r2SCAN meta-GGA gives CmCr₂Si₂C (space group P4/mmm, No. 123) an energy of formation of -0.4 eV/atom. HSE06 hybrid DFT predicts that LiO₃ (space group Imm2, No. 44) has a calculated least direct gap of 3.36 eV. r²SCAN+rVV10 gives Cu₃As (space group P3̄m1, No. 164) (no spin) an energy of formation of 0.1 eV/atom. Experimentally, Cu3As (phase not stated) has a formation enthalpy of -11.715 kJ/mol, or -0.030354 eV/atom (298.15 K). r²SCAN+rVV10 gives Cu₂MoTe₅ (space group P1, No. 1) an energy of formation of -0.1 eV/atom. r2SCAN meta-GGA predicts that Zn₂HfGeO₆ (space group C2/m, No. 12) has a volume of 12 Å³/atom. r2SCAN meta-GGA predicts that Mg₂ZrO₃ (space group P6₃/mmc, No. 194) has an energy of formation of -2.9 eV/atom. r2SCAN meta-GGA gives CaNdCo₃ (space group Cmc2₁, No. 36) (remark: 4f moments left out) a largest atomic moment of 1.69 μB, a magnetisation of 0.00 T, a size of the spin polarisation at Fermi level of 0.00 % and a lead of parallel spins over the best other order of -41.1 meV per magnetic atom. HSE06 with spin-orbit coupling predicts that tellurantimony (Sb₂Te₃) has a band gap by HSE06 with spin-orbit coupling of 0.02 eV and an inversion energy by HSE06 (negative if inverted) of -0.02 eV. r²SCAN+rVV10 predicts that BAsO3Se (space group P21) has an energy of formation of -1.5 eV/atom. r2SCAN meta-GGA gives Mn₄AsPo₂ (space group I4/mmm, No. 139) a largest atomic moment of 3.98 μB, a magnetisation of 0.00 T, a size of the spin polarisation at Fermi level of 0.00 % and a lead of parallel spins over the best other order of -277.7 meV per magnetic atom. r2SCAN meta-GGA gives Cr₂GeC (space group R3̄m, No. 166) a net moment of 0.0 μB/atom. a learned potential, on a structure that the potential relaxed and DFT didn't gives TiReB₃ (space group Cmcm, No. 63) a volume by a learned potential, on a structure that it relaxed and DFT didn't of 9.07 Å³ per atom, a formation energy by a learned potential, on a structure that it relaxed and DFT didn't of -0.656 eV per atom and an energy above rivals by a learned potential, on a structure that it relaxed and DFT didn't of 102 meV per atom. r2SCAN meta-GGA gives MnHfN (space group P2₁/m, No. 11) an energy of formation of -1.2 eV/atom. r²SCANh gives LiMnO₂ (space group P2₁/c, No. 14) a largest atomic moment of 3.32 μB, a magnetisation of 0.00 T and a lead of parallel spins over the best other order of -28 meV per magnetic atom. When LiMnO2 (Pmmn) is measured, the ordered moment is 3.69 μB (for Mn, 11 K, neutron powder diffraction). r2SCAN meta-GGA predicts that Zr2VSi (space group P4/nmm) has an energy of formation of -0.6 eV/atom. r2SCAN meta-GGA predicts that LiMg2Fe3Te6 (space group P-31m) has a bulk modulus of 51 GPa. r2SCAN meta-GGA gives BaLa3As3S (space group Pmmn) an energy of formation of -2.0 eV/atom. r2SCAN meta-GGA predicts that TaFe₆P₄ (101̄0) (space group P6̄m2, No. 187) has a surface energy of 1.9 J/m2. PBEsol, harmonic gives Mn5Si3-type V₅Si₃ a lowest optical phonon at Γ (negative if imaginary) by PBEsol of -54 cm⁻¹, a highest phonon at Γ without the LO shift by PBEsol of 492 cm⁻¹, a lowest phonon among the waves that double the cell (negative if imaginary) by PBEsol of 29 cm⁻¹, a most imaginary phonon (negative, or 0 if there is none) by PBEsol of -54 cm⁻¹ and a top of the phonon spectrum by PBEsol of 492 cm⁻¹. r2SCAN meta-GGA predicts that BaMn₃S₄ (space group Cmc2₁, No. 36) has a volume of 23 Å³/atom. r2SCAN meta-GGA gives MnAl2Si (space group P63/mmc) a largest atomic moment of 0.80 μB, a magnetisation of 0.00 T, a size of the spin polarisation at Fermi level of 0.00 % and a lead of parallel spins over the best other order of -12 meV per magnetic atom. r2SCAN meta-GGA predicts that the (112) surface of SrLaYHfO6 (space group P21) has a surface energy of 1.3 J/m2. r²SCAN+rVV10 gives Cu₄(SO₄)Se (space group I4̄, No. 82) a calculated least direct gap of 1.23 eV. r²SCAN+rVV10 predicts that Cu3CdSbS5 (space group C2221) has a density of 4.79 g/cm³, an energy above competing phases of 53 meV/atom, a cohesive energy of 3.56 eV/atom and a states at Fermi level of 0.21 per eV per atom.